[r2SCAN] Ca2Rb4CsAs3 in I4/mmm, No. 139: computed direct gap Eg,dir = 0.337 eV
[PBE] ZrHfGe2O8 in I-4, No. 82: ρ = 7.054 g cm⁻³, mean distance to the closest neighbouring atom = 1.853 Å, a = 4.900 Å, cell length c = 10.64 Å, average bond length from Hf to its 8 closest atoms = 2.205 Å, average bond length from Zr to its 8 closest atoms = 2.222 Å
[PBEsol] RuCoCuAl3 in Amm2, (010) surface, 6.2 Å film (remark: doubtful): largest local spin magnetic moment μ_spin = 0.264 Bohr magnetons
[PBE] Cu10CaSr in P6/mmm, No. 191: density of electronic states g(E) within roughly 0.4 eV on either side of the Fermi level = 0.395 states/eV per atom
[LDA] LiAuSn2 in P-3m1, (10-10) surface, 3.7 Å film: computed energy gap = 0.00 eV
[PBE] ZnHgTe2 in P3m1, No. 156, neutral O_i, 36-atom cell, μi = μi(pure element): formation enthalpy = -0.63 eV
[r2SCAN] CrTiB4 in P6/mmm, No. 191, C_B, 6.25% C doping: a = 3.004 Å, cell length c = 6.283 Å, mean distance between the dopant and its 3 nearest neighbours = 1.694 Å, volume change per atom = -0.247 %
[r2SCAN] NbTiSr2O6 in I4/m, No. 87 (remark: doubtful: it includes the strain energy of another functional's geometry): formation energy = -3.34 eV/atom
[r2SCAN] GaS (gallium monosulfide) in R-3m, No. 166, sheet, number of layers: 2: computed direct gap Eg,dir = 2.589 eV; vs lab value: GaS (3-layer polytype, R-3m): band gap = 2.55 eV (film, room-temperature photoluminescence)
[r2SCAN] diamond (carbon), (1 1 0) facet, 5.0 Å film with H-terminated surfaces: γ (relative to bulk and molecular H2) = -0.795 J/m²
[HSEsol] PbSnSeTe in R3m, (11-20) surface, 4.4 Å film: computed energy gap = 1.62 eV
[PBE] Pd2Te2SeS in Pm, No. 6, Cl_Se, on 1 of 4 sublattice sites: density of electronic states g(E) within roughly 0.4 eV on either side of the Fermi level = 0.450 states/eV per atom
[WC] hexagonal diamond Si in P63/mmc, (11-20) surface, 9.6 Å film, hydrogen-capped: valence band maximum below the vacuum level = 4.75 eV
[LDA+U] TiZrBa2O6 in Fm-3m, No. 225: average volume per atom = 13.3 Å^3/atom
[PBEsol] GeSi3 in Cm, No. 8: a = 20.18 Å, lattice parameter b = 3.891 Å, cell length c = 6.728 Å, lattice angle β of the conventional cell = 109.4 °
[MACE-MPA-0 (machine-learned potential)] Al2Ga2InSb5 in R3m, No. 160: elastic stiffness c44 = 19.80 GPa
[HSE06] HfSn2S5Se in P3m1, Sb substituting for S (site 1 of 5), 5% Sb: computed highest occupied to lowest unoccupied eigenvalue gap = 0.000 eV
[MACE-MPA-0 (machine-learned potential)] ScNbO4 (scandium orthoniobate) in C2/c, No. 15: polycrystalline shear modulus in the Voigt-Reuss-Hill approximation = 48.18 GPa, aggregate Young's modulus Y (VRH) = 129.9 GPa, maximum zone-centre vibrational frequency of the computational cell = 778.0 cm⁻¹, ν (Hill average) = 0.347, polycrystalline longitudinal elastic wave velocity vl = 6.504 km/s, speed of sound (shear waves, polycrystal) = 3.144 km/s
[PBEsol] LuCsS2 (11-20) in R-3m, No. 166, 6.0 Å thick film: valence band maximum below the vacuum level = 3.53 eV
[PBEsol] NbSi2C3 (11-20) in P3m1, No. 156, 9.4 Å thick film: vacuum work function = 4.22 eV
[SevenNet-0+D3(BJ) (machine-learned potential)] tolbachite (CuCl2) in C2/m, sheet, 1 layer: formation energy = -0.54 eV/atom
[PBE] Heusler GaMnCo2 in Fm-3m, No. 225: average Fermi velocity = 1.903 10⁵ m/s, largest local spin magnetic moment μ_spin = 2.694 Bohr magnetons; vs lab value: ordered moment = 3 μB (L21, for Mn)
[RPBE] Mo3WN4 in P-3m1, No. 164, Ti_W, on 1 of 4 sublattice sites: density of electronic states g(E) within roughly 0.4 eV on either side of the Fermi level = 0.410 states/eV per atom
[PBE] ZrHfSi2O8 in I-4m2, No. 119, Bi_Si (site 1 of 2), on 1 of 6 sublattice sites: a = 6.688 Å, cell length c = 6.193 Å, mean distance between the dopant and its 4 nearest neighbours = 2.069 Å, volume change per atom = 3.706 %
[PBEsol] W2B in I4/mcm, neutral B vacancy, 24-atom cell, W-rich: formation enthalpy = 1.11 eV
[PBEsol] Cu3InO2 in R-3m, No. 166: formation energy = -0.42 eV/atom
[PBE] Hf2Te3S3, Se_S (next to 2 Hf and 2 Te) in a sheet, 16.7% Se doping: geometric thickness (center to center of the outermost atoms) = 6.887 Å, mean distance between the dopant and its 4 nearest neighbours = 2.772 Å, areal strain based on area per atom = 1.308 %
[LDA] MgCdZnO3 in P3m1, neutral O vacancy (next to 3 Mg and 1 Zn), 36-atom cell, from the pure elements (remark: doubtful: it includes the strain energy of another functional's geometry): formation enthalpy = 5.92 eV
[PBE] half-Heusler FeTaSb in F-43m, No. 216: formation energy = -0.29 eV/atom
[r2SCAN] SnCoO2 in R-3m, Sb substituting for Sn, 1 in 7 (remark: doubtful: it includes the strain energy of another functional's geometry): substitution energy = 0.64 eV
[PBE] WMg, (100) film, ~12 Å thick, outermost Mg replaced by Zn: vacuum work function = 3.81 eV
[PBE] 1H-AlCaSi (11-20), 6.3 Å thick film: mean distance to the closest neighbouring atom = 2.676 Å, film thickness t from the outermost nuclear positions = 4.396 Å, shortest interatomic distance = 2.429 Å